With DFT-PBEsol, we obtain for H substituting for O in KBe2BO3F2 (R32) (1 in 12) a lattice parameter along the a axis of 4.365 angstrom, a lattice parameter c of 19.27 angstrom, a ⟨dNN⟩ at the dopant site of 1.246 angstrom and a change in average atomic volume of 0.002 %.

Calculations on P on the S site (PS) (site 7 of 7) in Mo2 S7 Se1 Ta2 (P3m1) (substituted fraction x = 1/21) with PBE+D3(BJ) yield a lattice parameter along the a axis of 3.241 angstrom, a lattice parameter c of 24.20 angstrom, an average distance from the impurity site to the 3 nearest atoms of 2.442 angstrom and a change in average atomic volume of 0.019 %.

Calculations on P on the Se site (PSe) (next to 3 Mo) in Mo3 S6 Se2 W1 (P3m1) (with 16.7% phosphorus) with PBE+D3(BJ) yield a lattice parameter along the a axis of 3.182 angstrom, a lattice parameter c of 24.21 angstrom, an average distance from the impurity site to the 3 nearest atoms of 2.417 angstrom and a change in average atomic volume of -1.109 %.

Calculations on Mg on the Al site (MgAl) (site 2 of 3) in Al1 B1 N2 (Cm) (substituted fraction x = 1/9) with PBE+D3(BJ) yield a lattice parameter along the a axis of 9.393 angstrom, a unit-cell parameter b of 2.786 angstrom, a lattice parameter c of 8.211 angstrom, an average distance from the impurity site to the 4 nearest atoms of 2.012 angstrom and a change in average atomic volume of 0.711 %.

With DFT-PBE, we obtain for C1 N1 Nb1 V1 (R3m) a lattice parameter along the a axis of 3.060 angstrom and a lattice parameter c of 14.90 angstrom.

With rev-vdW-DF2, we obtain for Cr substituting for W (site 2 of 2) in W3MoSe8 (P-6m2) (1 in 9) (remark: doubtful) a lattice parameter along the a axis of 3.297 angstrom, a lattice parameter c of 26.09 angstrom, an average distance from the impurity site to the 6 nearest atoms of 2.463 angstrom and a change in average atomic volume of -0.642 %.

Calculations on Ga4AlPAs4 (Cm) with DFT-PBEsol yield a lattice parameter along the a axis of 13.17 angstrom, a unit-cell parameter b of 3.973 angstrom and a lattice parameter c of 9.730 angstrom.

With DFT-PBEsol, we obtain for Ge1 O8 Si3 (C2) a lattice parameter along the a axis of 7.102 angstrom, a unit-cell parameter b of 7.097 angstrom and a lattice parameter c of 6.999 angstrom.

With DFT-r2SCAN, we obtain for Fe1 Mn1 O3 (R3c) (remark: not the ground state) a lattice parameter along the a axis of 5.048 angstrom, a lattice parameter c of 13.66 angstrom, a crystallographic density Dx of 5.248 g/cm^3, a mean distance to the closest neighbouring atom of 1.969 angstrom and a mean Fe–neighbor distance (6 nearest neighbors) of 2.066 angstrom. In the lab, Fe1 Mn1 O3 (bixbyite, Ia-3) shows a density of 5.032 g/cm³ (X-ray).

With rev-vdW-DF2, we obtain for gray As a lattice parameter along the a axis of 3.823 angstrom, a lattice parameter c of 10.39 angstrom, a crystallographic density Dx of 5.676 g/cm^3, a mean distance to the closest neighbouring atom of 2.558 angstrom and a mean interlayer d-spacing of 3.463 angstrom. As measured, it has a = 3.76, c = 10.548 Å (trigonal) and a density of 5780 kg/m³ (rhombohedral).

Calculations on C1 Hf3 N2 (P-3m1) with DFT-PBEsol yield a lattice parameter along the a axis of 3.208 angstrom and a lattice parameter c of 7.835 angstrom.

Calculations on Fe1 Pd1 (R-3m) with DFT-PBEsol yield a lattice parameter along the a axis of 2.678 angstrom, a lattice parameter c of 12.87 angstrom, a crystallographic density Dx of 10.11 g/cm^3, a mean distance to the closest neighbouring atom of 2.644 angstrom and a shortest nearest-neighbor distance of 2.644 angstrom.

Calculations on O substituting for N (site 4 of 4) in GaAl2N3 (P-3m1) (1 in 24) with DFT-PBE yield a lattice parameter along the a axis of 2.933 angstrom, a lattice parameter c of 14.42 angstrom, an average distance from the impurity site to the 6 nearest atoms of 2.161 angstrom and a change in average atomic volume of 1.006 %.

Calculations on Al2 As4 In3 Sb1 (Cm) with DFT-PBEsol yield a lattice parameter along the a axis of 14.09 angstrom, a unit-cell parameter b of 4.253 angstrom, a lattice parameter c of 10.37 angstrom, a crystallographic density Dx of 5.030 g/cm^3, a mean distance to the closest neighbouring atom of 2.548 angstrom and a β (conventional cell) of 119.4 degrees.

Calculations on Si on the Ga site (SiGa) in a sheet of Ga1 Se1 (substituted fraction x = 1/18) with DFT-PBEsol yield a lattice parameter along the a axis of 3.774 angstrom, a thickness excluding van der Waals radii of 4.843 angstrom, an average distance from the impurity site to the 4 nearest atoms of 2.378 angstrom and a relative variation of the area per atom of 0.905 %.

Calculations on Sn substituting for Ga in Ga2S2Te (I41md) (1 in 12) with DFT-PBEsol yield a lattice parameter along the a axis of 7.100 angstrom, a lattice parameter c of 10.27 angstrom, an average distance from the impurity site to the 4 nearest atoms of 2.678 angstrom and a change in average atomic volume of 1.530 %.

With DFT-r2SCAN, we obtain for Ag1 Cr1 Se2 (R3m) a lattice parameter along the a axis of 3.728 angstrom and a lattice parameter c of 21.09 angstrom. In experiments on it, a = 3.684, c = 21.238 Å (layered R3m, ordered Ag, powder, 300 K, hexagonal setting, X-ray diffraction).

With DFT-PBEsol, we obtain for As3 In4 Sb1 (P-43m) a lattice parameter along the a axis of 6.202 angstrom.

With DFT-PBEsol, we obtain for Hf1 N2 Zr1 (Pmma) a lattice parameter along the a axis of 5.413 angstrom, a unit-cell parameter b of 3.144 angstrom and a lattice parameter c of 5.444 angstrom.

With DFT-PBE, we obtain for F on the O site (FO) in O2 Zr1 (Ccce) (25% F-doped, under +1.5% (110) epitaxial strain) a lattice parameter along the a axis of 5.200 angstrom, a unit-cell parameter b of 5.224 angstrom, a lattice parameter c of 5.363 angstrom, an average distance from the impurity site to the 2 nearest atoms of 2.249 angstrom and a change in average atomic volume of 1.141 %.

Calculations on Al1 As2 Ga2 Sb1 (Imm2) with DFT-PBE yield a lattice parameter along the a axis of 4.183 angstrom, a unit-cell parameter b of 4.190 angstrom and a lattice parameter c of 17.70 angstrom.

With rev-vdW-DF2, we obtain for Bi2 Mn1 S4 (R-3m) a lattice parameter along the a axis of 3.918 angstrom, a lattice parameter c of 36.94 angstrom, a crystallographic density Dx of 6.097 g/cm^3, a mean distance to the closest neighbouring atom of 2.675 angstrom and a mean interlayer d-spacing of 12.31 angstrom.

With DFT-PBEsol, we obtain for C (Fd-3m) a lattice parameter along the a axis of 3.557 angstrom. Experiment gives it a = 3.56 Å (diamond, 298 K).

Calculations on O on the C site (OC) (site 2 of 2) in C3 Hf4 N1 (R-3m) (substituted fraction x = 1/12) with DFT-PBEsol yield a lattice parameter along the a axis of 3.235 angstrom, a lattice parameter c of 31.66 angstrom, an average distance from the impurity site to the 6 nearest atoms of 2.329 angstrom and a change in average atomic volume of -0.522 %.

Calculations on Al1 In1 N2 (R3m) with DFT-PBE yield a lattice parameter along the a axis of 3.329 angstrom and a lattice parameter c of 16.53 angstrom.

Calculations on Al4 Ni3 (C2/m) with DFT-PBE yield a lattice parameter along the a axis of 11.44 angstrom, a unit-cell parameter b of 3.882 angstrom, a lattice parameter c of 4.782 angstrom, a crystallographic density Dx of 4.655 g/cm^3, a mean distance to the closest neighbouring atom of 2.415 angstrom and a β (conventional cell) of 107.5 degrees.

Calculations on Ge1 Sn1 (F-43m) with DFT-r2SCAN yield a lattice parameter along the a axis of 6.127 angstrom.

Calculations on Zr substituting for Sr in SrPd5 (P6/mmm) (1 in 6) with DFT-r2SCAN yield a lattice parameter along the a axis of 5.370 angstrom, a lattice parameter c of 4.426 angstrom, an average distance from the impurity site to the 18 nearest atoms of 3.268 angstrom and a change in average atomic volume of -1.111 %.

Calculations on Al9 Au1 Ca1 Co1 (P-6m2) with DFT-PBEsol yield a lattice parameter along the a axis of 8.042 angstrom and a lattice parameter c of 3.876 angstrom.

With DFT-PBE, we obtain for Bi2 Pd3 Se2 (C2/m) a lattice parameter along the a axis of 11.96 angstrom, a unit-cell parameter b of 8.583 angstrom, a lattice parameter c of 8.544 angstrom, a crystallographic density Dx of 9.333 g/cm^3, a mean distance to the closest neighbouring atom of 2.593 angstrom and a β (conventional cell) of 133.4 degrees. In the lab, it shows a = 11.74, b = 8.434, c = 8.416 Å (monoclinic parkerite-type, single crystal, 296 K, single-crystal XRD, on the paper's own axes).

With DFT-PBEsol, we obtain for Pb on the Ga site (PbGa) in Ga1 In1 O3 (R32) (substituted fraction x = 1/8) a lattice parameter along the a axis of 5.341 angstrom, a lattice parameter c of 14.03 angstrom, an average distance from the impurity site to the 6 nearest atoms of 2.268 angstrom and a change in average atomic volume of 3.036 %.

Calculations on B1 P1 (I-4m2) (with +1.5% equibiaxial strain applied parallel to (001)) with DFT-PBE yield a lattice parameter along the a axis of 3.264 angstrom and a lattice parameter c of 4.519 angstrom.